| compound | symmetry | case | theory | remark | result | experiment |
|---|---|---|---|---|---|---|
| V-Cu-Ga compound VCuGa2 | P4/mmm | - | N12 | - | elastic Debye temperature 439.3 K | - |
| Mn-Ni-Ga compound MnNi2Ga3 | P4/mmm | - | MACE-MPA-0 (machine-learned potential) | not the ground state | bulk modulus 123 GPa | - |
| Sc4Sb2AsP | P-3m1 | - | MACE-MPA-0 (machine-learned potential) | - | shear modulus (Hill average) 47.21 GPa; Young's modulus (Hill average) 116.9 GPa; elastic constant C11 117.9 GPa; elastic constant C12 38.00 GPa; elastic constant C13 58.40 GPa; elastic constant C33 129.0 GPa | - |
| rhombohedral ScCuO2 | - | biaxially strained by +3% in the (0001) plane | r²SCAN | - | energy relative to the unstrained cell 15.38 meV/atom; mean in-plane stress, positive in tension 6.442 GPa | - |
| Sn2SeO5 | P-421c | - | PBEsol | - | elastic Debye temperature 201.3 K | - |
| MgCd6Te7 | R3m | - | B1WC | - | theoretical band gap 1.57 eV | - |
| Mn-Os-Co-Pd compound MnOs4Co2Pd | I4/mmm | - | r²SCAN | doubtful: it relaxed to a cell whose proportions differ from the given one's by over 8% | lowest optical phonon at the zone centre (negative if imaginary) -119.4 cm⁻¹ | - |
| thallium gold sulfide (TlAuS2) | Cmcm | - | TASK | - | hole mass (harmonic mean over directions) 1.271 m_e | - |
| RuNi3Ge2Si2 | Amm2 | +1% uniaxial strain along [010] | r²SCAN | - | density of states within about 0.2 eV of the Fermi level 0.180 states/eV per atom; energy relative to the unstrained cell 0.230 meV/atom; uniaxial stress, positive in tension 0.935 GPa | - |
| ordered Ta0.8Nb0.2C | I4/m | - | HSE06 | - | energy of formation -0.74 eV per atom | - |
| ordered InAs0.2Sb0.8 | I-4 | - | PBEsol | without LO-TO splitting | top optical phonon 202 cm⁻¹ | - |
| CO2 | P42/mnm | - | LDA | - | volume 12.2 Å³ per atom | CO2 (Pa-3): volume = 14.82 Å³/atom (150 K, diffraction) |
| TiSnS2Se2 | Cm | - | r²SCAN | - | density of states within about 0.2 eV of the Fermi level 0.195 states/eV per atom | - |
| chalcopyrite ZnSiAs2 | I-42d | +2.4% uniaxial strain along [001] | HSE06 | - | lattice constant a 5.582 Å; lattice constant c 11.18 Å; density 4.637 g/cm³; mean distance to the nearest neighbour 2.395 Å; shortest distance from Zn to its first shell of neighbours 2.468 Å; longest distance from Zn to its first shell of neighbours 2.468 Å | unstrained ZnSiAs2 (I-42d): a = 5.61, c = 10.88 Å; unstrained ZnSiAs2 (chalcopyrite, I-42d): density = 4.7 g/cm³ |
| Mn-Zn compound MnZn12 | Im-3 | - | PBEsol | - | lowest optical phonon at the zone centre (negative if imaginary) 62.19 cm⁻¹ | - |
| Au3NbS2Se2 | Cmm2 | - | PBEsol | - | density 7.288 g/cm³; mean distance to the nearest neighbour 2.433 Å; lattice constant c 5.911 Å; mean distance from the Au site to its 4 nearest neighbours 2.522 Å | - |
| sodium terbium oxide (NaTbO2) | I41/amd | - | PBEsol | - | largest spin moment on one atom 5.800 μB | - |
| Zn3P2O8 | P-1 | - | PBEsol | - | bulk modulus 81 GPa | - |
| W4AuGeC2 | P-6m2 | - | SevenNet-0 (machine-learned potential) | - | elastic constant C44 63.78 GPa; Poisson's ratio (Hill average) 0.376; longitudinal speed of sound in a polycrystal 4.249 km/s; transverse speed of sound in a polycrystal 1.892 km/s; elastic Debye temperature 267.2 K | - |
| Sr2SeI2 | R-3m | - | HSE06+D3 | - | volume 39.4 Å³ per atom | - |
| W-Mo-Ru-Co compound WMoRuCo5 | P1 | - | PET-OMat-S (machine-learned potential) | - | shear modulus (Hill average) 127.1 GPa; Young's modulus (Hill average) 325.0 GPa; highest zone-centre vibration of the computed cell 289.4 cm⁻¹; energy relative to the Amm2 order -0.004 meV/atom; Poisson's ratio (Hill average) 0.279; longitudinal speed of sound in a polycrystal 5.960 km/s | - |
| Mo-Ni compound MoNi5 | Cmmm | - | PBEsol | - | lattice constant a 3.557 Å; lattice constant b 10.53 Å; lattice constant c 3.565 Å; density 9.682 g/cm³; mean distance to the nearest neighbour 2.480 Å | - |
| GaAl3SbAs3 | P3m1 | biaxially strained by +2.4% in the (0001) plane | HSE06 | - | strain normal to the (0001) plane -0.965 % | - |
| Ga2AlP2As | I4/mmm | - | N12-SX | - | theoretical band gap 0.00 eV | - |
| vanadium gallium oxide (VGa2O4) | Imma | - | HSE06 | - | theoretical band gap 0.00 eV | - |
| chromium tin oxide (CrSnO2) | P63/mmc | moments aligned in the same direction | r²SCAN | - | largest spin moment on one atom 2.757 μB | - |
| C28H10F8Te4 | P21/c | - | r²SCAN+D3(BJ) | - | energy of formation -0.19 eV per atom | - |
| Ca-La-Ir-Co compound CaLaIrCo | Amm2 | - | vdW-DF-cx | - | volume 22.7 Å³ per atom | - |
| zirconium tin telluride (ZrSn2Te6) | P-3m1 | - | r²SCAN+D3(BJ) | - | volume 32.2 Å³ per atom | - |
| 3R-GaSe | - | uniaxial strain ∥ [11-20]: +1% | optB88-vdW | - | hole mass (harmonic mean over directions) 0.263 m_e | GaSe (phase not stated): hole mass = 0.5 m_e (density-of-states, approximate value, p-type, Hall constant) |
| Ag5Cu3 | Amm2 | +0.8% uniaxial strain along [010] | EAM (force field) | - | energy relative to the unstrained cell 0.149 meV/atom; uniaxial stress, positive in tension 0.369 GPa | - |
| barium bismuth oxide (Ba2Bi2O5) | P21/c | ε = +1.5% along [010], all other strain components zero | LDA | - | mean electron mass 0.57 electron masses | - |